First-principles data

Compound; Symmetry; System; Theory; Remark; Atomic volume [Å^3/atom]; experiment
GaHg2AgSe2S2; Cm; -; PBEsol; -; 24.7; -
AgPdLaCa; F-43m; -; HSE06; -; 25.2; -
Ti5Mo; P4/mmm; -; r²SCAN+SOC; -; 16.9; -
AlAuF6; R-3; -; HSE06; -; 13.0; -
SiCO4; C2221; -; LDA; -; 9.7; -
Cu2Si; Immm; -; vdW-DF-cx; -; 12.1; -
In2LiNaTe4; I-4; -; PBEsol; -; 35.2; -
In2NAs; P-4m2; (001) biaxial strain, ε = -0.8%; PBEsol; -; 21.0; -
lutetium pyrosilicate; P21/c; -; SevenNet-0 (machine-learned potential); -; 12.6; Lu2Si2O7 (C2/m): volume = 12.51 Å³/atom (293 K, diffraction)
AlRh2Mg; P4/mmm; -; HISS; -; 13.7; -
Rb2Ca2SbBi; P4mm; -; PBEsol; -; 40.6; -
Ti4CoIrAl4; P-1; -; PBEsol; doubtful: it relaxed to a cell whose proportions differ from the given one's by over 8%; 14.7; -